* perovskite-type Rh3EuB: r²SCAN on-site magnetic moment m_Eu 6.50 Bohr magnetons, on-site magnetic moment m_Rh -0.38 Bohr magnetons, on-site magnetic moment m_B 0.04 Bohr magnetons
* C8H12FeKN8 (C2/c): r²SCAN+rVV10 on-site magnetic moment m_Fe 0.87 Bohr magnetons
* AlPt8Fe2 (C2/m): r²SCAN on-site magnetic moment m_Fe 3.42 Bohr magnetons
* Pd9Ni2Mn (P4/mmm): r²SCAN on-site magnetic moment m_Mn 4.15 Bohr magnetons, on-site magnetic moment m_Ni 1.08 Bohr magnetons
* NiCuAgF6 (P-1): r²SCAN+U on-site magnetic moment m_Cu 0.78 Bohr magnetons, on-site magnetic moment m_Ni 1.71 Bohr magnetons
* Pd12PtCu3 (P4/mmm): r²SCAN on-site magnetic moment m_Pt 0.37 Bohr magnetons
* CoPd3 (Pm-3m): r²SCAN on-site magnetic moment m_Co 2.28 Bohr magnetons, on-site magnetic moment m_Pd 0.34 Bohr magnetons; vs measured: CoPd3 (alloy, Fm-3m): ordered moment = 2 μB (for Co, neutron diffuse scattering); CoPd3 (phase not stated): ordered moment = 0.48 μB (for Pd, neutron diffraction)
* Cs5Ce2F12 (C2/m): r²SCAN+U on-site magnetic moment m_Ce 0.49 Bohr magnetons
* Na2UTiTe4 (P2/m): r²SCAN+rVV10 on-site magnetic moment m_U 2.47 Bohr magnetons, on-site magnetic moment m_Ti 1.31 Bohr magnetons
* Na2CuMnS4 (C2): r²SCAN on-site magnetic moment m_Cu -0.22 Bohr magnetons, on-site magnetic moment m_Mn 2.42 Bohr magnetons
* V6HfP4 (P-6m2): r²SCAN on-site magnetic moment m_Hf 0.10 Bohr magnetons
* C16H20MnN10O4S2 (P-1): r²SCAN+rVV10 on-site magnetic moment m_Mn 4.20 Bohr magnetons